Ta2FeIr3 (space group Cmmm), same cell size and shape as V2FeIr3
functional: r²SCAN
electronic density of states near the Fermi level (within about 0.2 eV): 0.402 states/eV per atom
Hill-averaged shear modulus G_H: 202.9 GPa
isotropic Young's modulus in the Voigt–Reuss–Hill (VRH) scheme: 527.2 GPa
isotropic Poisson ratio (VRH): 0.299
polycrystalline longitudinal sound velocity: 5.894 km s⁻¹
v_t (polycrystal): 3.156 km s⁻¹

TlSbSeTe (space group R3m)
functional: HSE06
mean atomic volume: 31.5 Å^3/atom

B2 RuGa (space group Pm-3m), -1.5% biaxial strain in the (001) plane
functional: optB88-vdW
mean atomic volume: 13.9 Å^3/atom
measured: unstrained RuGa (Pm-3m): volume = 13.64 Å³/atom (diffraction)

Be2ZnSe2Te (space group I-4m2)
functional: MS-B86bl
remark: doubtful: it includes the strain energy of another functional's geometry
formation energy per atom: -0.60 eV/atom

C4H6AuF6N2P (space group Pa-3), uniaxial [110] strain of +1%
functional: HISS+SOC
remark: doubtful: the cells may differ in a second way, such as a distortion that only some of them made, so their differences needn't come from the stated change
calculated bandgap: 6.01 eV

ordered HfS0.5Se1.5 (space group P3m1), under biaxial strain of -2% in the (0001) plane
functional: r²SCAN
calculated minimum direct band gap: 1.506 eV
measured: unstrained HfS0.5Se1.5 (alloy, P-3m1): band gap = 1.35 eV (300 K, optical absorption edge)

ordered Zr0.8Ti0.2Zn (space group P4/mmm)
functional: HSEsol
calculated bandgap: 0.00 eV

Pb2CuWO6 (space group Fm-3m), same cell size and shape as Pb2MnWO6
functional: r²SCAN
net spin moment: 0.10 μ_B/atom

V2Cu3Ni3 (space group Pmmm), uniaxial ε_[010] = +3.6%, ε_⊥ = 0
functional: PBEsol
average nearest-neighbor distance: 2.518 Å
shortest Cu nearest-neighbour distance: 2.524 Å
distance from Cu to its farthest first-shell neighbor: 2.672 Å

C26H8F4N4S2 (space group P2_1/c), pressurized to 1 GPa
functional: sX-LDA
calculated bandgap: 0.48 eV

TiMo3 (space group Fm-3m)
functional: BEEF-vdW
mean atomic volume: 15.8 Å^3/atom

Y3Rh2ZnIn3 (space group P-62m)
functional: TPSS
electronic density of states near the Fermi level (within about 0.2 eV): 0.625 states/eV per atom